DFT results

Calculations on ordered In1.5Al0.5P (space group #72) (same cell size and shape as Na3AlP2) with HLE17 yield a D(E) averaged from about 0.4 eV below to about 0.4 eV above E_F of 0.282 states/eV per atom. Calculations on BaGa2Te4 (space group #66) with hybrid DFT (HSE06) yield a calculated energy band gap of 1.35 eV. Calculations on Cu2P (space group Fm-3m) with DFT (r2SCAN) yield a V/N of 13.5 A^3/atom. With DFT (PBEsol), we obtain for PbB2HfS6 (space group #148) a C13 of 45.51 GPa, a C33 of 54.94 GPa, a C44 of 21.16 GPa, a Poisson's ratio (Hill) of 0.331, a longitudinal sound speed in the polycrystalline material of 4.364 km s⁻¹ and a transverse sound velocity v_t of the polycrystalline aggregate of 2.195 km s⁻¹. With DFT (PBEsol), we obtain for Nb10FeCo (space group #139) a V/N of 16.3 A^3/atom. Calculations on Na4H2O2BrCl (space group #6) (-2% [010] uniaxial strain) with DFT (LDA) yield an energy difference ΔE with respect to the unstrained lattice of 1.273 meV atom⁻¹ and a tension-positive uniaxial stress of -1.408 GPa. With DFT (r2SCAN), we obtain for MnGa2S4 (space group I-4) (-3% biaxial strain in the (001) plane) (remark: without LO-TO splitting) a highest Γ-point phonon frequency of 369 1/cm. With DFT (PBEsol), we obtain for MnFe2Pt3 (space group #123) (remark: not the ground state) a minimum optical phonon frequency ω_min at the Γ point (imaginary modes negative) of 81.67 1/cm. With hybrid DFT (HSE06), we obtain for NiSi2P3 (space group #44) (+3% [100] uniaxial strain) a D(E) averaged from about 0.2 eV below to about 0.2 eV above E_F of 0.150 states/eV per atom and a tension-positive uniaxial stress of 4.459 GPa. Calculations on RuPt2Li (space group #123) (same cell size and shape as RuPt2Au) with DFT (r2SCAN) yield an electron-phonon resistivity at 300 K of 17.0 uOhm cm. With DFT (LDA), we obtain for SrHg3F8 (space group #221) a ΔH_f of -2.48 eV/atom. Calculations on magnesium chromate (space group #63) with optPBE-vdW yield a ΔH_f of -2.39 eV/atom. When MgCrO4 (phase not stated) is measured, the formation enthalpy is -318.3 kcal/mol. Calculations on Ag2CdSnS2Se2 (space group #42) with DFT (LDA) yield a V/N of 24.8 A^3/atom. Calculations on silver sulfide (space group #63) with PET-OMAD-S (machine-learned potential) yield a V/N of 18.9 A^3/atom. In the lab, Ag2S (P21/c) shows a volume of 17.97 Å³/atom (diffraction). Calculations on BaSrMo2O8 (space group Pm) with PET-OMAD-S (machine-learned potential) yield a Voigt–Reuss–Hill shear modulus of 15.29 GPa, a Hill-averaged Young's modulus of 40.99 GPa, a largest normal-mode wavenumber at the simulation cell's Brillouin-zone center of 901.0 1/cm, an alloy formation enthalpy from the P21/m parent compounds BaMoO4 and SrMoO4 of 11.37 meV atom⁻¹, a Poisson's ratio (Hill) of 0.341 and a longitudinal sound speed in the polycrystalline material of 3.685 km s⁻¹. With MACE-MPA-0 (machine-learned potential), we obtain for AgAlSnTe4 (space group I-4) a V/N of 34.7 A^3/atom. With HISS, we obtain for Ca2Co2CSi (space group C2/m) a V/N of 16.6 A^3/atom. With DFT (r2SCAN), we obtain for GdTeSe2O (space group P4/nmm) a D(E) averaged from about 0.2 eV below to about 0.2 eV above E_F of 0.134 states/eV per atom, a spin polarisation near the Fermi level of 0.12 %, a Voigt–Reuss–Hill shear modulus of 31.12 GPa, a Hill-averaged Young's modulus of 80.84 GPa, a C11 of 131.5 GPa and a C12 of 89.00 GPa. Calculations on kotulskite (PdTe) (space group P63/mmc) (+1.2% uniaxial strain along [1-100]) with DFT (r2SCAN) yield a D(E) averaged from about 0.2 eV below to about 0.2 eV above E_F of 0.513 states/eV per atom, an average electron speed at the Fermi level of 5.762 10⁵ m/s, an energy difference ΔE with respect to the unstrained lattice of 0.476 meV atom⁻¹ and a tension-positive uniaxial stress of 0.624 GPa. With DFT (r2SCAN), we obtain for LuIn3GaN5 (space group #160) a volumetric mass density of 7.319 g/cc, a nearest-neighbor distance averaged over all atoms of 2.100 Å, a lattice constant a of 3.483 Å, a c-axis lattice parameter of 42.72 Å and an average nearest-neighbor distance at the 4-coordinate Lu site of 2.164 Å. Calculations on alpha-TiPt with HSE12s+SOC yield a minimum optical phonon frequency ω_min at the Γ point (imaginary modes negative) of 76.62 1/cm. With DFT (PBEsol), we obtain for MgCd2Zn3S6 (space group #8) a directionally averaged hole effective mass (harmonic mean) of 0.430 mₑ, a Voigt–Reuss–Hill shear modulus of 23.89 GPa, a Hill-averaged Young's modulus of 64.08 GPa, a Poisson's ratio (Hill) of 0.341 and a longitudinal sound speed in the polycrystalline material of 4.912 km s⁻¹. With DFT (r2SCAN), we obtain for MgZnIn (space group #216) (same cell size and shape as MgAuIn) a minimum optical phonon frequency ω_min at the Γ point (imaginary modes negative) of 135.2 1/cm, an electron-phonon interaction constant lambda of 0.346 and an electronic mean free path ℓ at 300 K of 17.30 nm. Calculations on Mo4VRu (space group #123) with DFT (r2SCAN) yield a V/N of 14.9 A^3/atom.